Computed values

Task: estimate the r2SCAN shifted to the HSE06 gap result for O3 Pd1 Sr1 (Pnma).
Answer: calculated offset of the absorption onset above the band gap 0.05 eV, direct absorption onset at α = 10 μm⁻¹ 1.48 eV, α$_{direct}$ at λ = 589 nm 36 per μm and ideal solar cell efficiency for a 0.5 μm thick absorber with direct absorption only 31.9 %

Task: estimate the r2SCAN result for Al15 Hf1 Tb4 (R$\bar{3}$m).
Answer: ε″ (interband, 0.5 eV) 70, ε″ (interband, 0.75 eV) 57, ε″ (interband, 1 eV) 47, ε″ (interband, 1.25 eV) 31, ε″ (interband, 1.5 eV) 28 and ε″ (interband, 2 eV) 26

Q: What does r2SCAN+U give for Cr1 O6 Sc3 (R$\bar{3}$)?
A: The μ$_{0M}$ is 0.31 T.

Q: What does r2SCAN give for Cu2 Nb1 Ti2 Zn2 (C2/m)?
A: The plasma energy ħω_p is 2.74 eV, the square root of the mean-square Fermi velocity is 2.76 ×10⁵ m/s, the ρ·λ is 19.8 ×10⁻¹⁶ Ω m², the ω$_{p}$,min is 1.83 eV, the maximum plasma energy ħω_p is 3.15 eV and the ρλ product along the best axis is 14.8 ×10⁻¹⁶ Ω m².

Q: What does r2SCAN give for Au1 In1 Pd1 (I4mm)?
A: The formation enthalpy is -0.4 eV per atom.

Task: estimate the r2SCAN result for O6 Sr2 V1 Y1 (C2/m).
Answer: modulus of rigidity (G) 57.8 GPa, tensile modulus 154 GPa, Poisson's ratio (μ) 0.33, crystallographic density D$_{x}$ 5.17 g/cm^3, bulk modulus under hydrostatic loading 154 GPa and universal anisotropy factor A$_{U}$ 0.99

Q: What does r2SCAN give for Ag1 O8 P2 Sb1 (P$\bar{3}$)?
A: The in-plane (ab) electron effective mass is 0.57 m₀ and the effective mass of electrons along the crystallographic c axis is 0.54 m₀.

Q: What does r2SCAN+rVV10 give for C14H14CdN2O5S2 (C2/c)?
A: The cell volume per atom is 10 Å³/atom.

Q: What does r2SCAN give for Pd1 Pt1 Ti2 (Cmmm)?
A: The cell volume per atom is 15 Å³/atom.

Task: estimate the r2SCAN result for Mg14 Sb1 Sn1 (P$\bar{6}$m2).
Answer: unscreened Drude plasma energy 4.92 eV, lowest principal unscreened plasma frequency 4.51 eV, lowest bulk plasmon energy 11.80 eV, plasmonic quality factor −ε$_{1}$/ε$_{2}$ at 633 nm 1.4, solar-weighted absorptance of an optically thick sample 18 % and visible light transmittance of a 10 nm film 16 %

Q: What does r2SCAN give for Ag1 La3 S7 Sn1 (P6$_{3}$)?
A: The bulk modulus is 61 GPa.

Task: estimate the r2SCAN+rVV10 result for Ba1 Bi2 Rh1 (Cmcm).
Answer: real permittivity ε′ at 633 nm -0.74 and imaginary part of the relative permittivity at 633 nm 15

Q: What does r2SCAN give for K3Hg2PtO6 (C2/m)?
A: The cell volume per atom is 15 Å³/atom.

Task: estimate the r2SCAN result for Cr1 Ge3 Pr1 (P6$_{3}$/mmc).
Answer: worst-axis resistivity scaling figure of merit ρ$_{0}$ × λ 104 ×10⁻¹⁶ Ω m²

Task: estimate the r2SCAN result for C1 K1 Li1 N2 (P2/c).
Answer: convex hull distance ΔE$_{hull}$ 49 meV per atom, atomisation energy per atom 4.56 eV per atom and crystallographic density D$_{x}$ 2.08 g/cm^3

Q: What does r2SCAN+rVV10 give for CsLiSr2I6 (R3)?
A: The average Cs Bader charge is 0.83 e, the average Li Bader charge is 0.92 e, the average Sr Bader charge is 1.55 e and the average I Bader charge is -0.81 e.

Q: What does r2SCAN give for C4 Hf1 Nb1 Ti2 (P2/m)?
A: The calculated E$_{gap}$ is 0.0 eV.

Q: What does r2SCAN give for C5 Ni1 Ti7 (Cmcm)?
A: The optical absorption per unit volume of a small spherical particle in water between 400 and 700 nm is 13 μm²/μm³ and the optical absorption per unit volume of a small spherical particle in water between 700 and 1350 nm is 5.6 μm²/μm³.

Task: estimate the r2SCAN result for Ag2 Cu1 Pd6 (C2/m) (remark: metallic, and in good metals electrons carry most of the heat).
Answer: B/G ratio 3.30, longitudinal wave speed c$_{L}$ 4.46 km/s, speed of sound (transverse waves) 2.07 km/s, v$_{m}$ 2.33 km/s, T$_{Debye}$ 281 K and κ$_{min}$ 0.78 W/(m·K)

Q: What does r2SCAN give for Ni9CuAl2 (P4/mmm)?
A: The cell volume per atom is 11 Å³/atom.

Task: estimate the r2SCAN result for La6 N1 O5 (C2/m).
Answer: La 5d electron count per atom (filled states) 1.6, La 5d-band center vs. E$_{F}$ (occupied states) -3.19 eV, La 4f electron count per atom (filled states) 0.2, La 4f-band center vs. E$_{F}$ (occupied states) -2.95 eV, O 2p electron count per atom (filled states) 4.7 and O 2p-band center vs. E$_{F}$ (occupied states) -5.25 eV

Task: estimate the r2SCAN result for Ag1 Au3 Mg4 Sr2 (P$\bar{4}$m2).
Answer: color coordinate L* 90, a* 0.00, CIELAB b* 0.00 and CIELAB chroma C* 0.00

Task: estimate the r2SCAN result for La1 P1 Pd1 (P6$_{3}$/mmc).
Answer: ε″ (interband, 0.5 eV) 2.2, ε″ (interband, 0.75 eV) 1.7, ε″ (interband, 1 eV) 2.8, ε″ (interband, 1.25 eV) 5.9, ε″ (interband, 1.5 eV) 13 and ε″ (interband, 2 eV) 22

Task: estimate the r2SCAN result for Zr6O2N (Pnnm).
Answer: abs(C$_{Q}$) for N 0.314 MHz and highest NQR transition frequency for N 0.276 MHz

Q: What does r2SCAN give for B2 Mg1 Ru5 Ta2 (P4/mbm)?
A: The color coordinate L* is 78, the a* is -2, the CIELAB b* is 0.00 and the CIELAB chroma C* is 2.

Task: estimate the r2SCAN+rVV10 result for As1 Ba12 Pt5 (C2/m).
Answer: calculated E$_{gap}$ 0.0 eV

Experiment gives Ba3 Cl1 O10 P3 (Pca21) a volume of 16.64 Å³/atom (293 K, diffraction).
Task: estimate the r2SCAN result for Ba3 Cl1 O10 P3 (Pca2$_{1}$).
Answer: cell volume per atom 17 Å³/atom

Task: estimate the r2SCAN result for Ba1 Li1 Lu1 O3 (Cmcm).
Answer: Ba 5p electron count per atom (filled states) 5.9, DOS-weighted average of E − E$_{VBM}$ over occupied Ba 5p states -11.11 eV, Lu 5d electron count per atom (filled states) 1.3, DOS-weighted average of E − E$_{VBM}$ over occupied Lu 5d states -2.27 eV, Lu 4f electron count per atom (filled states) 14 and DOS-weighted average of E − E$_{VBM}$ over occupied Lu 4f states -1.70 eV

Task: estimate the r2SCAN+rVV10 result for Cl1 Cs1 H6 N2 (C2/c).
Answer: formation enthalpy -0.7 eV per atom

Q: What does r2SCAN+rVV10 give for Cs2Bi2MnS5 (Pnma)?
A: The hole effective mass along b is 3.8 m₀ and the c-axis hole effective mass is 6.4 m₀.

Q: What does r2SCAN+rVV10 give for Cl3 Cu1 Zn1 (C2/m)?
A: The hole density-of-states effective mass is 7.3 m₀, the VB effective density of states at 300 K is 5e+20 cm⁻³ and the E(VB) − E(VB−1) is 0.08 eV.

Task: estimate the r2SCAN result for Cs2NaAsO4 (P21/m).
Answer: E(VB) − E(VB−1) 0.00 eV